First-principles data

| Crystal | Space group | System | Method | Remark | Volume [Å³ per atom] | observed |
|---|---|---|---|---|---|---|
| AgLaSe2 | R-3m | - | r²SCAN | - | 26 | - |
| stillwellite-type lead borophosphate | - | pressurized to 6 GPa | MS-B86bl | - | 12 | PbBPO5 (P3121) at ambient pressure: volume 11.55 Å³/atom (diffraction) |
| B1 cadmium(II) oxide | - | - | optB88-vdW | - | 13 | volume 12.95 Å³/atom (diffraction) |
| Bi2CuFeAg2O8 | #81 | - | PBEsol | - | 15 | - |
| Ga2S2Te | R-3m | -2% biaxial strain in the (0001) plane | LDA | - | 20 | - |
| In2Sr3O4Te2 | #166 | pressurized to 6 GPa | HSE06+D3(BJ) | doubtful: it relaxed to a cell whose proportions differ from the given one's by over 8% | 18 | - |
| C3H9ClPb | #11 | pressurized to 4 GPa | rVV10 | - | 9 | - |
| C20H20S2 | #2 | pressurized to 2 GPa | HSE06+D3(BJ) | - | 8 | C20H20S2 (P-1) at ambient pressure: volume 10.03 Å³/atom (300 K, diffraction) |
| Pd6ZrLa | #123 | +0.75% [100] uniaxial strain | r²SCAN | - | 17 | - |
| Zr2B3 | #63 | +2% [001] uniaxial strain | HISS | - | 12 | - |
| Cr3Rh13 | Amm2 | at 16 GPa | PBEsol | doubtful | 13 | - |
| GaAl3In4Zr8 | #139 | - | r²SCAN | - | 21 | - |